compound  symmetry  system  method  remark  result  measured
zinc blende GaN  F-43m  Li(Ga) center, 1 of 16 replaced  BEEF-vdW  doubtful: the moment doesn't fit the electron count, so bands are partly filled on this k-mesh  calculated maximum gap around the Fermi energy 1.494 eV; calculated E_gap (HOMO-LUMO) 0.000 eV  undoped GaN (zincblende, F-43m): band gap 3.27 eV (direct)
orthorhombic RuB2  -  W(Ru) center, 1 of 8 replaced  r2SCAN+D3(BJ)  -  D(E) averaged from about 0.4 eV below to about 0.4 eV above EF 0.188 states/eV per atom  -
W5Ta2Mo2  Immm  -  r²SCAN  -  ρ_calc 16.68 g/cm³; average nearest-neighbor distance ⟨dNN⟩ 2.741 angstrom; a 3.189 angstrom; b 9.582 angstrom; unit-cell edge length c 9.597 angstrom; average distance d_avg from Mo to the 8 nearest atoms 2.754 angstrom  -
Nb4B2SnAs  P-6m2  (11-20) surface, 6.6 Å film  SOGGA  doubtful: it includes the strain energy of another functional's geometry  surface energy γ 2.88 J/m^2  -
Cu3AgNb4O12  P1  -  SG4  -  electron effective mass m* 0.95 m0  -
Mn6ZnGeN2  P4/mmm  neutral N-on-Zn antisite, 40-atom cell  r²SCAN  doubtful: the cell's symmetry or starting geometry may have kept it from a lower structure  average displacement of first-nearest-neighbor atoms away from the defect site -0.103 angstrom; maximum change in position of a host atom 0.793 angstrom  -
fcc Ir  Fm-3m  (311) surface, 13.9 Å film  HSE  -  D(E) averaged from about 0.2 eV below to about 0.2 eV above EF 0.783 states/eV per atom  -
MgZn4CdHg4Se4Te6  P1  -  LDA  -  volume 27.9 Å^3/atom  -
ordered Sr0.5Ca0.5Ga2  F-43m  Sr(Ca) (q = 0) center, 48-atom host supercell, chemical potentials taken from the elemental phases  GGA-PBEsol  -  defect formation enthalpy ΔHf 0.08 eV  -
Cd2P3I  C2/c  (010)-oriented surface, 4.6 Å thick film  HSE  -  calculated minimum direct band gap 0.987 eV  bulk Cd2P3I (Cc): band gap 1.83 eV
KTiS2  R3m  (11-20)-oriented surface, 7.1 Å thick film  r²SCAN  -  average nearest-neighbor distance ⟨dNN⟩ 2.536 angstrom; vertical distance between the film's topmost and bottommost nuclei 7.982 angstrom; shortest interatomic distance d_min 2.314 angstrom  -
SrAu3Ag2  P6/mmm  Ag(Au) (q = 0) center, 36-atom host supercell, chemical potentials taken from the elemental phases  r²SCAN  -  defect formation enthalpy ΔHf 0.33 eV  -
RuAsSe  P2_1  (100)-oriented surface, 11.2 Å thick film  mTASK  -  electron affinity (EA) 4.50 eV  -
Ca3ZnN  Pm-3m  -  GAM  -  D(E) averaged from about 0.4 eV below to about 0.4 eV above EF 0.627 states/eV per atom  -
AgCuIn2Se2Te2  C2  -  HSE  -  calculated minimum direct band gap 0.822 eV  -
Tl2CrF6  P-3m1  (10-11)-oriented surface, 10.4 Å thick film  HISS  -  IP 8.95 eV  -
LaVOSe2  C2/m  (010)-oriented surface, 5.8 Å thick film  GGA-PBEsol  -  D(E) averaged from about 0.2 eV below to about 0.2 eV above EF 0.363 states/eV per atom; near-EF spin polarization 81.88 %; highest spin magnetic moment among all atomic sites 2.069 μB  -
WMoS2SeTe  P3m1  V(Te) (q = 0) center (site 2 of 2), 36-atom host supercell, chemical potentials taken from the elemental phases  optPBE-vdW  doubtful: it includes the strain energy of another functional's geometry  defect formation enthalpy ΔHf 1.00 eV  -
ordered Cd0.8Zn0.2S  I-4  -  r²SCAN  -  directionally averaged hole effective mass (harmonic mean) 0.359 m0  -
NbRhPt3  Cmcm  (001) surface, 3.9 Å film  r2SCAN+SOC  -  D(E) averaged from about 0.2 eV below to about 0.2 eV above EF 0.893 states/eV per atom  -
TiSi2C3  P3m1  (11-20)-oriented surface, 6.3 Å thick film  HSE  -  electron affinity (EA) 3.55 eV  -
ScAuSnS4  Imma  -  r²SCAN  -  ΘD (elastic) 258.4 K  -
MgLa2ZrO6  P2_1/c  -  HSE  -  volume 13.2 Å^3/atom  -
Co3Cu  P4/mmm  neutral Co vacancy (next to 8 Co and 4 Cu), 32-atom cell  GGA-PBEsol  -  average displacement of first-nearest-neighbor atoms away from the defect site -0.020 angstrom; maximum change in position of a host atom 0.026 angstrom  -